crystal  space group  system  expt.  theory  cell volume per atom [Å³ per atom]
Nb₆TaZn  I4/mmm  -  -  r2SCAN  18
YScCu₂O₂S₂  P4mm  -  -  SevenNet-0+D3(BJ) (machine-learned potential)  14
Sr₂WO₅  C2/c  -1.2% (001) biaxial strain  -  PET-OMAD-S (machine-learned potential)  14
HfNi2Ga  Fm-3m  -  volume = 13.81 Å³/atom (diffraction)  MS-B86bl  14
MgSnO2  I4mm  +1% biaxial strain in the (100) plane  -  LDA  17
YCo₃B₂  P6/mmm  -  volume = 11.11 Å³/atom (diffraction)  revTPSS  11
V₆Mo₃W  Amm2  -  -  r2SCAN  14
LiClF  I4/mmm  -  -  PBEsol+D3(BJ)  14
KNa₅H₄F₂  Cm  -  -  r2SCAN  14
TiNb₂CoIr₂Al₆  Cmmm  -  -  HSE06  14
TaNi5  Cmmm  -  -  PET-OMat-S (machine-learned potential)  12
In₄Bi₃Sb  I4mm  -  -  HSE06  30
NbRh  P2/m  at a pressure of 6 GPa  NbRh (P4/mmm) at ambient pressure: volume = 15.38 Å³/atom (diffraction)  PBEsol  15
alpha-nickel sulphide  P6₃/mmc  -  volume = 13.71 Å³/atom (300 K, diffraction)  SCAN+rVV10  13
Ca₂CrO₄  I4/mmm  -  -  r2SCAN  12
NiAs-type SnCu  P6₃/mmc  -1.2% (101̄0) biaxial strain  unstrained SnCu (P63/mmc): volume = 19.33 Å³/atom (diffraction)  r2SCAN  18